With HSE06, we obtain for Al2B2P3Sb (#160) a calculated bandgap of 1.20 eV.
Calculations on Zn2STe (#156) with HSE06 yield a calculated direct band gap of 1.313 eV.
With r2SCAN+D3(BJ), we obtain for AlInS3 (#12) a calculated bandgap of 1.88 eV.
Calculations on HgLi2GeS2Se2 (#5) with optB88-vdW yield a cell volume per atom of 23.4 Å³/atom.
With rMS-RPBEl, we obtain for Ru2LaAgGe2 (#99) a cell volume per atom of 19.2 Å³/atom.
Calculations on Ba4Zr3PbO12 (Im-3m) (+1.6% uniaxial strain along [111]) with SevenNet-l3i5 (machine-learned potential) yield a strain energy Es of 2.316 meV/atom and a uniaxial stress (tension positive) of 2.969 GPa.
With r²SCAN, we obtain for HgAu2SiTe4 (#121) a cell volume per atom of 31.0 Å³/atom.
Calculations on L12 Co3Ta with HSE12 yield a DOS within ~0.2 eV of EF of 0.290 states/eV per atom and a Fermi-surface average of vF of 4.820 10⁵ m/s.
With PET-OMAD-S (machine-learned potential), we obtain for LiCsTeBr5Cl (#1) an E_f of -1.12 eV per atom.
Calculations on Rh2WMg (#123) ((100) in-plane biaxial strain of +3%) with PET-OMAD-S (machine-learned potential) (remark: without LO-TO splitting) yield a highest Γ-point phonon frequency of 254 cm-1.
Calculations on Mo3ZrS6Te2 (#156) with rVV10 yield a calculated bandgap of 0.00 eV.
With v2-sregTM, we obtain for AlGa2PAs2 (#156) (at a pressure of 4 GPa) a calculated bandgap of 1.26 eV.
Calculations on In4ScN5 (#119) with MACE-MPA-0 (machine-learned potential) yield a lowest ω_opt(Γ) (< 0 if imaginary) of 71.80 cm-1.
With PET-OMat-S (machine-learned potential), we obtain for Cd4STe3 (C2/m) a lowest ω_opt(Γ) (< 0 if imaginary) of -44.27 cm-1.
With PET-OMat-S (machine-learned potential), we obtain for AlOs6Si (#123) a lowest ω_opt(Γ) (< 0 if imaginary) of -76.83 cm-1.
With HSE06, we obtain for Hg3ZnS3Se (Pm) an E_f of -0.41 eV per atom.
With r²SCAN, we obtain for MnCo3Fe2 (#99) a lowest ω_opt(Γ) (< 0 if imaginary) of 78.96 cm-1.
With PBEsol, we obtain for chalcostibite CuSbS2 (+3.6% axial strain along [100] at fixed cross-section) a calculated bandgap of 0.54 eV. Experimentally, unstrained CuSbS2 (Pnma) has a band gap of 1.5 eV.
Calculations on Ir4SO3Cl4 (#156) with rVV10 yield a cell volume per atom of 16.6 Å³/atom.
With WC, we obtain for AgLiIn2Se4 (I-4) a cell volume per atom of 26.6 Å³/atom.
Calculations on Y3ZnN (#221) with PBEsol yield an E_f of -0.87 eV per atom.
With rigid-ion Morse (force field), we obtain for ilmenite TiMgO3 a cell volume per atom of 10.6 Å³/atom. In experiments on it, the volume is 10.26 Å³/atom (diffraction).
Calculations on MgTe (F-43m) (-1% uniaxial strain along [001]) with r²SCAN (remark: without LO-TO splitting) yield a highest Γ-point phonon frequency of 239 cm-1. In the lab, unstrained MgTe (phase not stated) shows a zone-centre TO phonon of 235 cm⁻¹ (300 K, Raman spectroscopy).
With r2SCAN+SOC, we obtain for GaAlZn4Y6 (#12) a DOS within ~0.4 eV of EF of 0.672 states/eV per atom.
With LDA, we obtain for GaAlNP (P3m1) (-2.25% uniaxial strain along [11-20]) a cell volume per atom of 14.7 Å³/atom.
With r2SCAN+D3(BJ), we obtain for Pt3Se4TeS (#8) a density ρ of 9.265 g cm⁻³, a ⟨dNN⟩ of 2.494 Å, a unit cell dimension a of 6.507 Å, a lattice parameter b of 11.28 Å, a c-axis length of 5.183 Å and a β angle of the conventional unit cell of 90.56 deg.
With r²SCAN, we obtain for ScLu3S4F4 (#107) a highest Gamma-point phonon wavenumber of the calculated cell of 405.7 cm-1 and an energy relative to the composition-weighted average of ScSF and LuSF in their P4/nmm forms of 8.576 meV/atom.
Calculations on InScCO (#186) with SCAN yield a calculated direct band gap of 1.192 eV.
With r²SCAN, we obtain for InZnAgTa (#99) a density ρ of 11.17 g cm⁻³, a ⟨dNN⟩ of 2.797 Å, a unit cell dimension a of 2.975 Å, a c-axis length of 7.881 Å and a ⟨dNN⟩ (Ta site, 13-fold coordination) of 2.977 Å.
With r2SCAN+rVV10, we obtain for Y2AuGe (Amm2) a cell volume per atom of 23.5 Å³/atom.
With HSE06, we obtain for AuScSr2O6 (#225) a lowest ω_opt(Γ) (< 0 if imaginary) of -140.1 cm-1.
Calculations on In6Au2AgNi3 (#148) with r²SCAN yield a DOS within ~0.4 eV of EF of 0.440 states/eV per atom.